First-principles data

rhombohedral cesium sodium arsenide CsNa$_{2}$As (space group No. 166); SCAN0; theoretical bandgap energy: 1.4 eV
Al2PAs (space group Pmn21); PET-OMAD-S (machine-learned potential); formation energy: -0.5 eV atom⁻¹
Hf4RhIn (space group P4/mmm), +2.4% biaxial strain in the (001) plane; HSE; theoretical bandgap energy: 0.0 eV
tetragonal Y$_{2}$SbSe (space group No. 123); HSE; Debye temperature from elastic wave velocities: 304.6 K
rhombohedral magnesium mercury selenide MgHgSe$_{2}$ (space group No. 166); DD-RSH-CAM; theoretical bandgap energy: 2.0 eV
orthorhombic barium strontium indium nitride BaSrIn$_{2}$N$_{2}$ (space group No. 74); r²SCAN; formation energy: -0.5 eV atom⁻¹
wurtzite ZnSe (space group P63mc), +1% uniaxial strain along [1-100]; HSE; theoretical lowest direct bandgap: 2.432 eV [measured: unstrained ZnSe (wurtzite, P63mc): band gap 2.8 eV (0 K, direct)]
MgCd4S5 (space group Imm2); r²SCAN; hole effective mass (harmonic mean over directions): 0.471 m_e; maximum zone-centre vibrational frequency of the computational cell: 346.7 cm⁻¹
cubic InAuSn intermetallic (space group No. 216), using the InNiSn cell parameters; HSEsol; theoretical bandgap energy: 0.0 eV
tetragonal TaW$_{5}$Nb$_{2}$ intermetallic (space group No. 139); DFT-LDA; formation energy: -0.1 eV atom⁻¹
tetragonal CdSn$_{3}$ intermetallic (space group No. 139), using the InSn$_{3}$ cell parameters; GGA-PBEsol; mean distance to the closest neighbouring atom: 3.317 Å; Cd-site bond length averaged over the 12 nearest neighbours: 3.336 Å
hexagonal AgCu$_{2}$Pt intermetallic (space group No. 187); EAM (force field) (remark: without LO-TO splitting); highest Γ-point phonon frequency: 219 cm⁻¹
tetragonal FePd$_{2}$Cu intermetallic (space group No. 123); rev-vdW-DF2; formation energy: -0.1 eV atom⁻¹
tetragonal CrWPt$_{10}$ intermetallic (space group No. 139); r2SCAN+rVV10 (remark: doubtful); total magnetic moment per atom: 0.2 μB/atom
monoclinic strontium calcium oxide SrCa$_{5}$O$_{6}$ (space group No. 12); rSCAN (remark: doubtful: it includes the strain energy of another functional's geometry); formation energy: -3.2 eV atom⁻¹
hexagonal indium monosulfide (space group No. 194); HSE06+D3; theoretical bandgap energy: 1.8 eV [measured: InS (Pnnm): band gap 1.9 eV (single crystal, 300 K, optical measurements)]
Ga6AlBi7 (space group R3m); r2SCAN+D4; N(E) within ~0.4 eV of E$_{F}$: 0.083 states/eV per atom
trigonal Cd$_{2}$MgS$_{2}$Te (space group No. 156), ε$_{biax}$ = +1.5% in the (0001) plane; DSH; theoretical lowest direct bandgap: 1.565 eV
tetragonal barium calcium molybdenum oxide BaCaMo$_{2}$O$_{8}$ (space group No. 82); GGA-PBEsol; bulk modulus B: 70 GPa
monoclinic Ba$_{2}$SrCu$_{6}$Al$_{3}$ intermetallic (space group No. 12); DFT-LDA (remark: doubtful: it includes the strain energy of another functional's geometry); formation energy: -0.2 eV atom⁻¹
orthorhombic cobalt(II) oxide (space group No. 36); SCAN+rVV10; theoretical bandgap energy: 0.4 eV
tetragonal AgH$_{4}$MoNS$_{4}$ (space group No. 82); vdW-DF-C09; V/N: 15 Å³/atom
orthorhombic barium strontium zinc oxide BaSrZn$_{2}$O$_{4}$ (space group No. 31); GGA-PBEsol; formation energy: -2.1 eV atom⁻¹
Ga2BP3 (space group P3m1), -1.2% uniaxial strain along [0001]; GW (G0W0 from HSE06); theoretical bandgap energy: 1.9 eV